Formula & Space group & System & Functional & Average volume per atom [Å³ per atom] & observed \\
\hline
Mn1 Ni6 Pt1 & P4/mmm & 1 + 1 superlattice & PET-OMat-S (machine-learned potential) & 11.7 & - \\
Co1 Ge1 La1 P1 & P4/nmm & - & PET-OMat-S (machine-learned potential) & 19.8 & - \\
Cd1 Pd2 Pt2 Sc2 Zn1 & P-4m2 & 1 + 1 superlattice & DFT (PBEsol) & 16.0 & - \\
Co2 Ir4 Mo1 Ta1 & Pm & 1 + 1 superlattice & DFT (PBEsol) & 13.6 & - \\
beta-PbO & Pbcm & - & r2SCAN+rVV10 & 19.2 & volume = 19.22 Å³/atom (diffraction) \\
Li1 P1 Sr1 & P-6m2 & - & PET-OMat-S (machine-learned potential) & 22.6 & - \\
Ge1 Ni1 Ti1 & Pnma & - & r2SCAN+rVV10 & 13.6 & - \\
Ag6 Hg1 In1 Mg4 & P2/m & 1 + 1 superlattice & r2SCAN meta-GGA & 18.4 & - \\
C1 Mg1 Zn1 & P4/mmm & 2 + 2 superlattice & HSE06 hybrid DFT & 12.3 & - \\
rocksalt PbSe & - & - & r2SCANh & 29.4 & volume = 28.71 Å³/atom (diffraction) \\
InAsSSe2 & P3m1 & - & rev-vdW-DF2 & 23.5 & - \\
Cu3 Li2 Ni3 & R-3m & 1 + 1 superlattice & MACE-MPA-0 (machine-learned potential) & 11.5 & - \\
Ge2 Hf1 Ni2 Si2 Zr1 & Pm & 2 + 2 superlattice & r2SCAN+rVV10 & 15.3 & - \\
Ag1 Cs1 F5 K1 & Pmmm & 1 + 1 superlattice & r2SCAN meta-GGA & 19.9 & - \\
Ag1 Si1 Y1 & P6_3/mmc & - & DFT (PBEsol) & 20.0 & - \\
TaRh2Ni & Amm2 & - & PET-OMat-S (machine-learned potential) & 14.0 & - \\
Nb1 S1 & P-6m2 & - & DFT-LDA & 14.8 & volume = 15.55 Å³/atom (diffraction) \\
Au1 In1 & P6_3/mmc & - & PET-OMAD-S (machine-learned potential) & 22.0 & - \\
VCrW6 & Pmmm & 1 + 1 superlattice & DFT (PBEsol) & 14.8 & - \\
Si2 W1 Zr2 & P4/mbm & - & PET-MAD-S 1.6 (machine-learned potential) & 16.9 & - \\
In4 S1 Se1 & R3m & 1 + 1 superlattice & HSE06 hybrid DFT & 26.7 & - \\
Co1 Ga2 Ni1 & P4/mmm & 3 + 3 superlattice & CHGNet 0.3.0 (machine-learned potential) & 12.1 & - \\
Sb1 Sn1 & Pmna & 2 + 2 superlattice & HSE06 hybrid DFT & 28.0 & Sb1 Sn1 (Fm-3m): volume = 28.79 Å³/atom (diffraction) \\
Hf4C2TeSe & R3m & 1 + 1 superlattice & r2SCAN meta-GGA & 16.7 & - \\
Au1 Cu1 Rh2 Ta2 & P4mm & 1 + 1 superlattice & PET-OMAD-S (machine-learned potential) & 15.1 & - \\
In2BrCl & Pmmm & 3 + 3 superlattice & PET-OMat-S (machine-learned potential) & 35.7 & - \\
N2 Ti1 V1 & R-3m & 1 + 1 superlattice & GFN1-xTB (tight binding) & 8.4 & - \\
Ag1 Cd1 Na1 S2 & P3m1 & - & AM05 & 21.2 & - \\
GdZn2SiGe & P4/mmm & 1 + 1 superlattice & MACE-MPA-0 (machine-learned potential) & 18.4 & - \\
Al2 Te3 & I4_1md & - & HSE06 hybrid DFT & 35.9 & - \\
Co1 Fe1 Ta2 Zr2 & P42_12 & 1 + 1 superlattice & EAM (force field) & 16.8 & - \\
Al1 In1 Mn2 & P4/mmm & - & PET-OMat-S (machine-learned potential) & 15.2 & - \\